Crystal, Symmetry, System, Method, Remark, Result, expt.
CaFeF4, I4/mcm, -1.2% biaxial strain in the (001) plane, DFT (PBEsol), -, unit-cell parameter a 5.271 Å; unit-cell parameter c 10.70 Å; theoretical density 3.839 g/cm3; average nearest-neighbor distance 2.052 Å; minimum first-shell distance around Fe 1.999 Å; distance from iron to the furthest atom in its first coordination sphere 1.999 Å, -
Sn2GeSiO8, Pmmm, -, rigid-ion Morse (force field), -, lowest q = 0 optical phonon frequency ν_opt (minus sign if imaginary) -215.4 cm^-1, -
Ni2Al3, R-3m, uniaxial strain ε = +2% along [0001], EAM (force field), -, E(ε) − E(0) 2.666 meV per atom; uniaxial stress (tension positive) 3.003 GPa, -
CaLi6Cl8, Fm-3m, -, SevenNet-0 (machine-learned potential), -, Voigt–Reuss–Hill shear modulus 16.62 GPa; Young's modulus (Voigt–Reuss–Hill average) 42.02 GPa; second-order elastic constant C11 46.20 GPa; second-order elastic constant C12 21.37 GPa; second-order elastic constant C44 20.22 GPa; isotropic Poisson ratio (VRH) 0.264, -
FeMg3F8, Cmmm, shear strain of +5.4% between the [010] and [100] directions, hybrid DFT (HSE06), -, magnetic moment per atom 0.33 μB per atom, -
VScCa2O6, I4/m, -1% equibiaxial strain in (001), SevenNet-0 (machine-learned potential), -, E(ε) − E(0) 1.762 meV per atom; average in-plane stress (tensile positive) -2.434 GPa, -
CaCN2 (calcium carbodiimide), R-3m, -1% equibiaxial strain in (0001), PBE0@PBE, -, computed min. direct gap 6.461 eV, -
TiSiC2, P6_3mc, "under uniaxial strain of +3% in the [0001] direction, other dimensions fixed", BLYP, -, computed min. direct gap 1.216 eV, -
AuInSb2, P3m1, -, DFT (r2SCAN), -, electronic density of states near the Fermi level (within about 0.2 eV) 0.509 states/eV per atom; average Fermi velocity 6.726 10⁵ m/s, -
PbAu2, Fd-3m, +1.6% equibiaxial strain in (001), DFT (LDA), "doubtful: the k-mesh, or the interpolation on it, may be too coarse", V/N 20.8 A^3/atom, unstrained PbAu2 (Fd-3m): volume = 20.75 Å³/atom (diffraction)
InTe (indium(II) telluride), R3m, -, PET-OMAD-S+D3(BJ) (machine-learned potential), -, V/N 32.7 A^3/atom, InTe (Fm-3m): volume = 29.22 Å³/atom (diffraction)
ZnPbGeSe4, I-4, -, DFT (r2SCAN), -, hole conductivity effective mass (directional harmonic mean) 0.926 m_e, -
Ge2S3Se, -, freestanding sheet, MACE-MPA-0 (machine-learned potential), -, E_form -0.15 eV atom⁻¹, -
Nb4AsP3, C2, uniaxial strain ε = +2.4% along [010], DFT (PBEsol), doubtful, electronic density of states near the Fermi level (within about 0.2 eV) 0.150 states/eV per atom, -
TaTe4, P4/mcc, -, PET-OMAD-S (machine-learned potential), -, V/N 28.8 A^3/atom, TaTe4 (P4cc): volume = 28.89 Å³/atom (diffraction)
GaInPSb, R3m, -, SevenNet-l3i5 (machine-learned potential), -, V/N 28.2 A^3/atom, -
CoSc3C4, Immm, -, DFT (r2SCAN), -, electronic density of states near the Fermi level (within about 0.2 eV) 0.340 states/eV per atom, -
Sn4Ge9Si3, P3m1, uniaxial strain ε = -1.5% along [0001], PET-OMAD-S (machine-learned potential), -, V/N 24.8 A^3/atom, -
6H-SiC, P63mc, +0.5% uniaxial strain along [11-20], MEAM (force field), -, V/N 10.4 A^3/atom, "unstrained SiC (6-layer polytype, P63mc): volume = 10.36 Å³/atom (diffraction)"
HfSiTe (hafnium silicon telluride), P4/nmm, uniaxial strain ε = +3% along [110], LDA+SOC, doubtful, electronic density of states near the Fermi level (within about 0.2 eV) 0.124 states/eV per atom, -
W2Se3Te, -, "freestanding sheet, -3% in-plane uniaxial strain perpendicular to the shortest lattice vector", DFT (PBEsol), doubtful, ionization potential 5.17 eV, -
BiCd2Br, P-6m2, constrained to the Mn2BiBr lattice, DFT (PBE), -, average nearest-neighbor distance 2.912 Å; mean bond length between the Cd site and its 7 nearest neighbours 2.964 Å, -
hexagonal barium metatitanate, P6_3/mmc, -, DFT (PBEsol), -, Voigt–Reuss–Hill shear modulus 81.96 GPa; Young's modulus (Voigt–Reuss–Hill average) 209.1 GPa; second-order elastic constant C11 273.9 GPa; second-order elastic constant C12 94.27 GPa; second-order elastic constant C13 87.08 GPa, "BaTiO3 (P4mm): shear modulus = 37 GPa (298 K), Young's modulus = 110 GPa (ceramic, poled)"
Ga4TeSe3, P3m1, +2.4% biaxial strain in the (0001) plane, PET-OMat-S+D3(BJ) (machine-learned potential), -, E(ε) − E(0) 8.749 meV per atom; average in-plane stress (tensile positive) 2.199 GPa, -
ZrTiN2, P-6m2, constrained to the HfZrN2 lattice, DFT (PBEsol), -, average nearest-neighbor distance 2.268 Å; mean bond length between the Ti site and its 6 nearest neighbours 2.243 Å, -
Ni8GeSi7, Pm, uniaxial strain ε = +3.6% along [001], DFT (LDA), doubtful: it includes the strain energy of another functional's geometry, E(ε) − E(0) 12.68 meV per atom, -
β-trisilicon tetranitride, -, -1.5% equibiaxial strain in (0001), mBJ, -, computed band-gap energy 5.47 eV, unstrained Si3N4 (amorphous): band gap = 5.0 eV (298 K)
Mo2Zr4CN, P-3m1, -, PET-MAD-S 1.6 (machine-learned potential), without LO-TO splitting, ω_max(Γ) 553 cm^-1, -
InN (indium mononitride), Fm-3m, constrained to the YN lattice, MACE-MPA-0 (machine-learned potential), -, Voigt–Reuss–Hill shear modulus 50.36 GPa; Young's modulus (Voigt–Reuss–Hill average) 127.3 GPa; second-order elastic constant C11 116.0 GPa; second-order elastic constant C12 77.01 GPa; second-order elastic constant C44 93.06 GPa, -
SrCoOS, Pmmm, -, revPBE, doubtful, magnetic moment per atom 0.56 μB per atom, -
Ni3CoSi8, Pmmm, at 10 GPa, DFT (PBE), doubtful, electronic density of states near the Fermi level (within about 0.4 eV) 0.154 states/eV per atom, -
HfTiNb2N4, P2/m, -, LAK, -, electronic density of states near the Fermi level (within about 0.2 eV) 0.403 states/eV per atom, -